Calculated properties

According to PBE, rock-salt SrTe (Fm-3m) (-1.6% biaxial strain parallel to (001)) has a cell volume per atom of 37 Å^3/atom.
According to PET-OMat-S (machine-learned potential), Nb5C6 (P63/mcm) has a cell volume per atom of 12 Å^3/atom.
Experiment gives ReB2 (P63/mmc) at ambient pressure a volume of 9.08 Å³/atom (diffraction). According to PW91, hexagonal ReB2 (P63/mmc) (at 6 GPa) has a cell volume per atom of 9 Å^3/atom.
In the lab, InSb (F-43m) shows a volume of 33.85 Å³/atom (diffraction). At the AM05 level, wurtzite InSb shows a cell volume per atom of 35 Å^3/atom.
According to MACE-MPA-0 (machine-learned potential), NiAl3 (R-3m) has a cell volume per atom of 14 Å^3/atom.
At the PET-OMAD-S (machine-learned potential) level, Ti2InN (P63/mmc) (+3% uniaxial strain along [0001]) shows a cell volume per atom of 14 Å^3/atom.
According to PBE, half-Heusler BiPdY has a cell volume per atom of 25 Å^3/atom.
At the PBE level, W3Sc3As2 (Amm2) (under an applied pressure of 2 GPa) shows a cell volume per atom of 17 Å^3/atom.